Calculated properties

We ran r²SCAN + spin-orbit coupling on K2(PF6)Br in C2/m and found that its r2SCAN gap with the coupling is 5.20 eV.

We ran r²SCAN + spin-orbit coupling on Ba2CaMoO6 (barium calcium molybdenum oxide) in Fm-3m and found that its r2SCAN gap with the coupling is 2.50 eV.

We ran r²SCAN + spin-orbit coupling on KNaCeCl6 in P-31c and found that its r2SCAN gap with the coupling is 1.85 eV.

When BiAu3O6 (bismuth gold oxide) in C2/m is calculated with r²SCAN + spin-orbit coupling, the r2SCAN gap with the coupling is 0.41 eV.

When C5H12ClNO in P2_1/c is calculated with r²SCAN + spin-orbit coupling, the r2SCAN gap with the coupling is 6.42 eV.

When TlCdAlF6 in Imma is calculated with r²SCAN + spin-orbit coupling, the r2SCAN gap with the coupling is 5.02 eV.

When Cl5P4S5Ta in P-1 is calculated with r²SCAN + spin-orbit coupling, the r2SCAN gap with the coupling is 2.13 eV.

We ran r²SCAN + spin-orbit coupling on C10H9Br4N3Pt in P2_1/m and found that its r2SCAN gap with the coupling is 1.31 eV.

We ran r²SCAN + spin-orbit coupling on Ca2LiNSe in P4/mmm and found that its r2SCAN gap with the coupling is 1.18 eV.

We ran r²SCAN + spin-orbit coupling on LiAlSnO4 (lithium aluminum tin oxide) in Imma and found that its r2SCAN gap with the coupling is 3.89 eV.

We ran r²SCAN + spin-orbit coupling on C24H30N4NiO2 in P-1 and found that its r2SCAN gap with the coupling is 2.04 eV.

When Bi2Mg6NP in Fm-3m is calculated with r²SCAN + spin-orbit coupling, the r2SCAN gap with the coupling is 0.55 eV.

We ran r²SCAN + spin-orbit coupling on AgBaFPo in P4/nmm and found that its r2SCAN gap with the coupling is 0.81 eV.

We ran r²SCAN + spin-orbit coupling on CsGaCl4 (cesium gallium chloride) in Pnma and found that its r2SCAN gap with the coupling is 5.27 eV.

When Ca2O9P2Ti in Cc is calculated with r²SCAN + spin-orbit coupling, the r2SCAN gap with the coupling is 3.35 eV.

We ran r²SCAN + spin-orbit coupling on ClCs2ORb in Cmcm and found that its r2SCAN gap with the coupling is 1.67 eV.

We ran r²SCAN + spin-orbit coupling on B2CaS4 in R-3 and found that its r2SCAN gap with the coupling is 3.19 eV.

When YPO4·2H2O in C2/c is calculated with r²SCAN + spin-orbit coupling, the r2SCAN gap with the coupling is 6.62 eV.

When BS3Tl3 in P2_1/m is calculated with r²SCAN + spin-orbit coupling, the r2SCAN gap with the coupling is 1.38 eV.

We ran r²SCAN + spin-orbit coupling on CdBeBr4 (cadmium beryllium bromide) in P-42c and found that its r2SCAN gap with the coupling is 3.57 eV.

When MgP4Si2Sr in I-4 is calculated with r²SCAN + spin-orbit coupling, the r2SCAN gap with the coupling is 1.52 eV.

When RbAg3HfS4 (rubidium silver hafnium sulfide) in P-43m is calculated with r²SCAN + spin-orbit coupling, the r2SCAN gap with the coupling is 1.63 eV.

When C14H18O3 in P2_1 is calculated with r²SCAN + spin-orbit coupling, the r2SCAN gap with the coupling is 3.41 eV.

We ran r²SCAN + spin-orbit coupling on C10H10Cl2N2O4 in P2_1/c and found that its r2SCAN gap with the coupling is 3.38 eV.

When AsCsP2Rb in Fmmm is calculated with r²SCAN + spin-orbit coupling, the r2SCAN gap with the coupling is 0.90 eV.

We ran r²SCAN + spin-orbit coupling on BiInSe3 (bismuth indium selenide) in Cmc2_1 and found that its r2SCAN gap with the coupling is 0.95 eV. Measurements on BiInSe3 (alloy, R-3m) find a band gap of 0.85 eV (film, optical).

When ordered GeBr1.5Cl0.5 in C2/m is calculated with r²SCAN + spin-orbit coupling, the r2SCAN gap with the coupling is 2.43 eV.

We ran r²SCAN + spin-orbit coupling on Li2IBr·2H2O in Pmm2 and found that its r2SCAN gap with the coupling is 4.32 eV.

When Ca4PtO6 (calcium platinum oxide) in R-3c is calculated with r²SCAN + spin-orbit coupling, the r2SCAN gap with the coupling is 2.80 eV.

We ran r²SCAN + spin-orbit coupling on ZnP4O11 in P21/c and found that its r2SCAN gap with the coupling is 5.77 eV.

When C3H8ON2 in Fdd2 is calculated with r²SCAN + spin-orbit coupling, the r2SCAN gap with the coupling is 4.91 eV.

We ran r²SCAN + spin-orbit coupling on C9H10ClFO2S in P-1 and found that its r2SCAN gap with the coupling is 3.97 eV.